Computed values

PbCdS2 (space group P3m1), at 3 GPa
functional: PET-OMat-S (machine-learned potential)
volume: 28.8 Å³ per atom

Al3NPAs (space group P3m1)
functional: LDA
volume: 17.3 Å³ per atom

anhydrous lithium hydroxide (space group R3m)
functional: PBE+D3(BJ)
volume: 7.5 Å³ per atom
measured: LiOH (P4/nmm): volume 9.08 Å³/atom (diffraction)

nickel tungsten oxide (space group P2/c)
functional: SevenNet-l3i5 (machine-learned potential)
remark: not the ground state
volume: 11.2 Å³ per atom
measured: volume 10.65 Å³/atom (diffraction)

NiAl (space group R-3m), +0.8% biaxial strain in the (0001) plane
functional: LDA
volume: 11.8 Å³ per atom
measured: unstrained NiAl (Pm-3m): volume 11.96 Å³/atom (diffraction)

sodium bismuth disulfide (space group I4_1/amd)
functional: r²SCAN
volume: 23.4 Å³ per atom

Ta2W2MoN5 (space group C2), at 8 GPa
functional: PBEsol
volume: 10.1 Å³ per atom

Cd2SSe (space group P3m1), +1.6% biaxial strain in the (10-10) plane
functional: PET-OMat-S (machine-learned potential)
volume: 28.4 Å³ per atom